crystal, space group, system, method, remark, result, observed
Cs1 Mg1 Na1 Se2, P4̄m2, -, r2SCAN, -, formation energy -0.97 eV per atom, -
TiNbO4, Cmmm, +3% biaxial strain in the (001) plane, r2SCAN, -, DOS within ~0.2 eV of EF 0.466 states/eV per atom; E(ε) − E(0) 23.10 meV/atom; mean biaxial stress (tension positive) 11.04 GPa, -
Ca1 O6 Ru2 Sr1, I4̄2m, -, PBE, without LO-TO splitting, highest-frequency Γ mode without LO–TO splitting 643 cm^-1, -
ordered Ge₀.₂₅Si₀.₇₅O₂, C2/m, -, PBE, -, a-axis lattice constant 8.575 Å; unit-cell edge length b 5.499 Å; c-axis lattice parameter 4.299 Å; theoretical density 4.667 g/cc; mean nearest-neighbour distance 1.788 Å; conventional unit-cell parameter β 90.50 degrees, -
Fe1 S8 Ta4, F4̄3m, -, PET-OMat-S (machine-learned potential), -, compression modulus 82 GPa, -
half-Heusler LuNiSb, -, -, PBE, -, volume per atom 20.5 A^3/atom, volume = 20.04 Å³/atom (diffraction)
Br2 Cl3 F3, Cm, "under uniaxial strain of -3.6% in the [010] direction, other dimensions fixed", PBE+D3(BJ), doubtful, CBM effective mass 1.00 m_0, -
Ga5 In1 P6, Cm, "+3% biaxial strain parallel to (001), zero out-of-plane strain", PBE, doubtful, ε(0) 14.7, -
Br1 Cs2 I1 O6, Cm, biaxially strained by -3% in the (001) plane, PBEsol, -, ε(0) 6.7, -
anhydrite (CaSO₄), -, biaxially strained by -1.6% in the (001) plane, r2SCAN, -, CBM effective mass 0.52 m_0, -
YN, F-43m, -, r2SCAN+rVV10, -, VRH shear modulus G 32.98 GPa; VRH Young's modulus 90.65 GPa; energy relative to the rock-salt phase 328.6 meV/atom; VRH Poisson's ratio 0.374; longitudinal wave velocity of the polycrystalline aggregate 5.909 km s⁻¹, -
bixbyite In2O3, Ia-3, -, r2SCAN, -, volume per atom 13.2 A^3/atom, volume = 12.94 Å³/atom (diffraction)
BaMnGe, P4/nmm, -, PBE, -, net magnetization 0.00 μB/atom, -
Ta3Mo2C5, Immm, -, MACE-MPA-0 (machine-learned potential), -, formation energy -0.34 eV per atom, -
IrFe, R-3m, -, MACE-MPA-0 (machine-learned potential), -, formation energy 0.00 eV per atom, -
As1 Ga1 In1 P1, Cm, biaxially strained by -3% in the (010) plane, SCAN, -, CBM effective mass 0.08 m_0, -
33R-SiC, -, under uniaxial strain of -0.8% in the [0001] direction, PBEsol, -, volume per atom 10.3 A^3/atom, unstrained SiC (P3m1): volume = 10.33 Å³/atom (diffraction)
ordered Ga₀.₅Al₀.₅N, R3m, biaxially strained by +3% in the (112̄0) plane, PBEsol, -, volume per atom 11.4 A^3/atom, -
Al1 B1 P2, P6̄m2, -, PBE+D3(BJ), -, theoretical density 2.146 g/cc; mean nearest-neighbour distance 2.094 Å; a-axis lattice constant 3.627 Å; c-axis lattice parameter 6.776 Å; mean distance between the phosphorus site and the 3 closest atoms 2.094 Å, -
Co1 Ni4 Si10, Immm, biaxially strained by +2.4% in the (001) plane, PBEsol, -, volume per atom 13.2 A^3/atom, -
Hf2 Se6 Ti1, -, "2D form, uniaxial strain of +2% in the sheet plane, transverse to the shortest primitive vector, no Poisson relaxation", PBEsol, -, E(ε) − E(0) 2.611 meV/atom; uniaxial stress as force per unit width (positive for tension) 1.218 N/m, -
S8 Sn2 Ti1 Zr1, P2/m, -, LDA (VWN), -, DOS within ~0.4 eV of EF 0.191 states/eV per atom, -
Tl5Sb4Bi, I-4m2, -, PBE, -, theoretical density 7.134 g/cc; mean nearest-neighbour distance 2.954 Å; a-axis lattice constant 4.835 Å; c-axis lattice parameter 34.21 Å; mean distance between the thallium site and the 4 closest atoms 2.962 Å, -
Al1 P1 Pd2 Ti2, R3m, -, PBE, -, formation energy -0.61 eV per atom, -
Al1 As1 In2 N2, Pm, -, PET-OMat-S (machine-learned potential), -, compression modulus 85 GPa, -
Ge1 N2 Zn1, P3m1, biaxially strained by +2.4% in the (101̄0) plane, HSE06, doubtful: the gap is so narrow that the bands may be crossed or inverted, calculated smallest valence-to-conduction band gap at the same k-point 0.102 eV, "unstrained Ge1 N2 Zn1 (orthorhombic, Pna21): band gap = 3.3 eV"
Ge2 Mg1 O5, Cmcm, -, PBE, -, CBM effective mass 0.29 m_0, -
Cu6 In1 Sn1, P4/mmm, -, PW91, -, DOS within ~0.2 eV of EF 0.304 states/eV per atom, -
Ag1 Ba2 I1 O6, Fm3̄m, at 12 gigapascals, PBEsol, doubtful, mean nearest-neighbour distance 2.121 Å, -
Hg1 Pb1 Se1 Te1, R3m, -, SevenNet-0 (machine-learned potential), -, compression modulus 30 GPa, -
Cd1 Mg1 O6 Zn4, P2/m, biaxially strained by +1.6% in the (001) plane, PBE, -, CBM effective mass 0.18 m_0, -
Ge1 O4 Zr1, Pmn2₁, -, PBE, -, CBM effective mass 0.38 m_0, -